Simulation summary

Within DFT (PBE), HfTi2VO8 in Cm (+1.5% biaxial strain in the (001) plane) is found to have a V/N of 12.9 A^3/atom. GeC4Si3 in P3m1 (at 20 GPa) was studied in DFT (PBE), where its V/N equals 10.2 A^3/atom. HgBa2CuO4 in P4/mmm was studied in BLYP, where its V/N equals 19.7 A^3/atom. ordered Sc₀.₅Al₀.₅N in P3̄m1, trigonal was studied in DFT (PBE), where its V/N equals 10.0 A^3/atom. CsRbIn₂BrCl₅ in Imm2, orthorhombic was studied in MACE-MPA-0 (machine-learned potential), where its V/N equals 36.0 A^3/atom. Within DFT (PBE), SnGe in Imm2 (+1% biaxial strain in the (010) plane) is found to have a V/N of 30.5 A^3/atom. V₅B₂Si in I4/mcm, tetragonal (uniaxial strain ε = +1% along [110]) was studied in r2SCAN meta-GGA, where its V/N equals 11.1 A^3/atom. In the lab, unstrained V5B2Si (I4/mcm) shows a volume of 11.38 Å³/atom (diffraction). B1 PbSe was studied in PET-OMat-S (machine-learned potential), where its V/N equals 30.0 A^3/atom. As measured, it has a volume of 28.45 Å³/atom (120 K, diffraction). Within DFT (PBEsol), BaTiO3 in Amm2 (+1% biaxial strain in the (010) plane) is found to have a V/N of 13.1 A^3/atom. As measured, unstrained BaTiO3 (Amm2) has a volume of 12.87 Å³/atom (diffraction). LaNbO₄ in Cmmm, orthorhombic was studied in SevenNet-l3i5 (machine-learned potential), where its V/N equals 15.2 A^3/atom. In the lab, LaNbO4 (C2/c) shows a volume of 13.85 Å³/atom (diffraction). ordered AlP₀.₅As₀.₅ in R3m, rhombohedral was studied in GFN1-xTB (tight binding), where its V/N equals 21.4 A^3/atom. Mg₅ZnO₆ in C2/m, monoclinic (+2% biaxial strain parallel to (001)) was studied in rigid-ion Morse (force field), where its V/N equals 9.7 A^3/atom. hcp Co (-1.2% biaxial strain parallel to (0001)) was studied in DFT (PBEsol), where its V/N equals 10.2 A^3/atom. In the lab, unstrained Co (P63/mmc) shows a volume of 11.07 Å³/atom (diffraction). Within DFT-LDA, K₂Sn₂Se₅ in C2/c, monoclinic (at 1.5 GPa) is found to have a V/N of 26.8 A^3/atom. Within DFT (PBEsol), HfNbCrN₃ in P3m1, trigonal is found to have a V/N of 10.1 A^3/atom. W₆Cr₇ in R3̄m, rhombohedral was studied in PET-OMat-S (machine-learned potential), where its V/N equals 13.8 A^3/atom. Within EAM (force field), Fe₂Co₃Pt₃ in R3̄m, rhombohedral is found to have a V/N of 11.9 A^3/atom. Within MACE-MPA-0 (machine-learned potential), Ga₅AlAs₅Sb in P3m1, trigonal is found to have a V/N of 24.6 A^3/atom. Within GFN1-xTB (tight binding), NbMoS₄ in P2/m, monoclinic (at 1 GPa) is found to have a V/N of 15.9 A^3/atom. ZnAl₂Se₄ in I4̄, tetragonal was studied in PET-OMAD-S (machine-learned potential), where its V/N equals 23.5 A^3/atom. Experimentally, ZnAl2Se4 (I-4) has a volume of 23.58 Å³/atom (diffraction). Within DFT (PBE), Zn₇S₂Se₅ in R3m, rhombohedral is found to have a V/N of 22.6 A^3/atom. SnSiO4 in Cmmm (+1.6% biaxial strain in the (001) plane) was studied in rigid-ion Morse (force field), where its V/N equals 10.3 A^3/atom. Within PET-OMAD-S (machine-learned potential), HfZrTi2N4 in Cmmm (+3% biaxial strain in the (001) plane) is found to have a V/N of 11.0 A^3/atom. ordered Cd₀.₅Hg₀.₅Se in P4̄m2, tetragonal (-1.5% biaxial strain parallel to (001)) was studied in DFT (PBE), where its V/N equals 30.0 A^3/atom.